DFT results

formula  space group  system  method  average volume per atom [Å3/atom]  expt.
zinc-blende BP  F-43m  +3% biaxial strain in the (001) plane  DFT (r2SCAN)  12  unstrained BP (F-43m): volume = 11.77 Å³/atom (diffraction)
cesium silver bismuth chloride double perovskite  -  -  DFT (r2SCAN)  32  volume = 31.43 Å³/atom (293 K, diffraction)
PtCu  Pmmn, no. 59  -  DFT (r2SCAN)  14  -
CaMg2SbAs  P3m1, no. 156  1:1 superlattice  DFT (LDA)  25  -
LuAuGe  P63mc  -  RPBE  21  volume = 19.68 Å³/atom (diffraction)
w-boron nitride  P6_3mc, no. 186  -  PET-MAD-S 1.6 (machine-learned potential)  6  BN (F-43m): volume = 5.91 Å³/atom (diffraction)
TiTaSi2  R-3m, no. 166  -  DFT (r2SCAN)  17  -
TiSiC2  P3m1  -2% uniaxial strain along [0001]  DFT (LDA)  11  -
AlIn3P4  P-43m, no. 215  -  DFT (PBEsol)  24  -
GeSi7  R3m, no. 160  -  DFT (PBE)  21  -
NbC (niobium(IV) carbide)  P6_3/mmc, no. 194  -  SCAN  11  NbC (Fm-3m): volume = 11.16 Å³/atom (diffraction)
wurtzite AlN  P63mc  -  PET-MAD-S 1.6+D3(BJ) (machine-learned potential)  10  volume = 10.43 Å³/atom (diffraction)
InGaP2  P3m1, no. 156  -  LAK  24  -
ScInAlN3  P3m1  -  PET-OMAD-S (machine-learned potential)  11  -
Ge2Si  I41/amd  -  PET-OMAD-S (machine-learned potential)  22  -
TiMoN  P3m1  -  DFT (r2SCAN)  12  -
zinc-blende boron arsenide  -  at 7.5 GPa  PET-OMat-S (machine-learned potential)  13  BAs (F-43m) at ambient pressure: volume = 13.63 Å³/atom (diffraction)
beta-Sn  I41/amd  -1.6% biaxial strain in the (001) plane  PET-OMAD-S (machine-learned potential)  26  unstrained Sn (I41/amd): volume = 27.06 Å³/atom (298 K, diffraction)
Cs2GeF6 (cesium hexafluorogermanate)  Fm-3m, no. 225  -  DFT (LDA)  18  volume = 20.18 Å³/atom (diffraction)
Ag2PtCl6 (silver chloroplatinate)  Fm-3m, no. 225  -  DFT (PBEsol)  22  -
Sr4SeO3  Pm-3m, no. 221  -  DFT (PBEsol)  21  -
TaTiC2  P4/mmm, no. 123  1:1 superlattice  DFT (PBE)  11  -
rock-salt lanthanum monosulfide  Fm-3m, no. 225  -  PBE+D3(BJ)  25  volume = 25.08 Å³/atom (diffraction)
rock-salt hafnium mononitride  -  -  PET-OMat-S (machine-learned potential)  12  volume = 11.53 Å³/atom (diffraction)